Simulation summary

formula  space group  case  experiment  method  remark  result
NiCuIn  P3m1  (11-20) surface, 8.4 Å film  -  MACE-MPA-0 (machine-learned potential)  -  specific surface energy 1.09 J/m²
Bi2SSeTe  R3m  two-dimensional crystal, N = 3 layers  -  PBE+D3(BJ)  -  calculated energy band gap 0.21 eV
ordered Sn0.5Si0.5O2 (1 1 0)  C2221  10.2 Å thick film  -  HSE06@PBE  -  electron affinity (EA) 5.48 eV
ZnSnO3  C2/m  -  -  PBE+D3(BJ)  -  electron effective mass m* 0.16 mₑ
Au2AgSn (0 0 1)  Cmcm  7.4 Å thick film  -  DFT-LDA  -  vacuum work function 4.95 eV
Zn2SnSiO6  R3  Cu substitutional on Zn (6-fold site), site fraction 1/8  -  GGA-PBE  -  M_tot per cell 0.999 μB; largest atomic spin magnetic moment 0.623 μB
Ga3Al2As2Sb3 (0 1 0)  Cm  8.4 Å thick film  -  GGA-PBEsol  -  average distance from each atom to its closest neighbor 2.506 Å; film thickness t from the outermost nuclear positions 7.118 Å; minimum atomic pair distance r_min 2.427 Å
Hf3Ge2  P4/mbm  -  -  GGA-PBE  -  density of electronic states g(E) within roughly 0.4 eV on either side of the Fermi level 0.637 states/eV per atom
ε-Ag3Sn (1 0 0)  Pmmn  4.8 Å thick film  -  GGA-PBEsol  -  specific surface energy 0.79 J/m²
B3 ZnO  -  -  ZnO (P63mc): bulk modulus 143.6 GPa (ultrasonics)  rigid-ion Morse (force field)  -  bulk modulus B 152 GPa
ZrSi2O6  C222  -  -  r²SCAN  -  mean atomic volume 17.0 Å³ per atom
B6P  R-3m  neutral P vacancy, 28-atom cell, P-rich  -  GGA-PBE  -  defect formation enthalpy ΔHf 6.34 eV
SnGeSi2O8  P1  -  -  GGA-PBE  doubtful  directionally averaged hole effective mass (harmonic mean) 6.382 mₑ
AlN (10-10)  -  8.1 Å thick film  AlN (P63mc): electron affinity 1.9 eV  r²SCAN  -  electron affinity (EA) 2.73 eV
B2 MnHg  -  neutral missing Mn atom, 32-atom cell, Mn-rich growth conditions  -  MACE-MPA-0 (machine-learned potential)  -  defect formation enthalpy ΔHf -0.33 eV
Hg3O2Cl2  P21/c  -  -  GGA-PBE  -  minimum atomic pair distance r_min 2.082 Å
D023-ZrGa3 (1 0 0)  -  6.0 Å thick film  -  PET-OMat-S (machine-learned potential)  -  specific surface energy 1.25 J/m²
TaWS2Se2  P3m1  N substituting for S (next to 3 Ta), 1 in 8  -  DFT-LDA  doubtful: it includes the strain energy of another functional's geometry  substitution energy E_sub 0.51 eV
SnS2  I-42d  (110) surface, 11.7 Å film  SnS2 (P-3m1): electron affinity 4.16 eV (single crystal, 300 K, slight surface contamination, possible band bending, XPS and IPES)  WC  -  electron affinity (EA) 4.99 eV
Fe9Co7  Pm-3m  Mn substitutional on Fe (next to 8 Fe), 11.1% Mn doping  -  GGA-PBEsol  -  density of electronic states g(E) within roughly 0.4 eV on either side of the Fermi level 0.803 states/eV per atom; spin polarization around the Fermi energy -22.66 %; M_tot per cell 35.7 μB; largest atomic spin magnetic moment 2.700 μB
KFe2S3  Cmcm  -  a = 9.047, b = 11.005, c = 5.422 Å (powder, on the paper's own axes), density 3.1 g/cm³ (rasvumite)  GGA-PBEsol  doubtful  lattice constant a 8.521 Å; lattice parameter b 10.70 Å; unit-cell parameter c 5.086 Å; D_calc 3.538 g cm⁻³; average distance from each atom to its closest neighbor 2.291 Å; minimum atomic pair distance r_min 2.097 Å
ordered Ta0.5Nb0.5Ru (1 0 0)  P2/m  9.0 Å thick film  -  r²SCAN  doubtful: it includes the strain energy of another functional's geometry  specific surface energy 2.32 J/m²
InTe  -  sheet  -  GGA-PBE  -  electron affinity (EA) 3.72 eV
TaNbO5  Cm  (010) surface, 9.6 Å film  -  GGA-PBE  -  E_vac − E_VBM 6.14 eV
FeW3Co2Ni2  Cmm2  -  -  MACE-MPA-0 (machine-learned potential)  -  arithmetic mean of the Voigt and Reuss shear moduli 99.66 GPa; Hill Young's modulus EH 263.8 GPa; highest Gamma-point phonon wavenumber of the calculated cell 235.2 cm-1; W2CoNi–Fe2CoNi mixing energy (Pmmm endmembers as reference) 13.83 meV atom⁻¹
NbMoS3Se  P3m1  Te substitutional on S (site 2 of 3), site fraction 1/12  -  PET-MAD-S 1.6 (machine-learned potential)  doubtful: it includes the strain energy of another functional's geometry  substitution energy E_sub 0.86 eV
rocksalt NiO  -  In substitutional on Ni, site fraction 1/16  -  GGA-PBE  not the ground state  largest atomic spin magnetic moment 1.549 μB
ordered Ga0.5Al0.5Sb (0 1 0)  Cm  4.4 Å thick film  -  DFT-LDA  doubtful: it includes the strain energy of another functional's geometry  specific surface energy 0.59 J/m²
YSc2AlN4  P2/m  neutral Y-on-Sc antisite (site 1 of 2), 32-atom cell  -  GGA-PBEsol  doubtful: the cell's symmetry or starting geometry may have kept it from a lower structure  average outward displacement of the defect's nearest neighbors 0.065 Å; largest atomic shift in the host crystal 0.122 Å
Ta5NbN6  P-62m  -  -  DFT-LDA  doubtful: it includes the strain energy of another functional's geometry  heat of formation -1.80 eV per atom
CaPbS2  R-3m  -  -  WC  -  calculated largest eigenvalue gap in the neighborhood of the Fermi level 1.604 eV; calculated HOMO-LUMO gap 1.604 eV
beta-quartz GeO2  P6222  -  GeO2 (phase not stated): formation enthalpy -131.7 kcal/mol (298 K)  GGA-PBE  doubtful: it includes the strain energy of another functional's geometry  heat of formation -1.46 eV per atom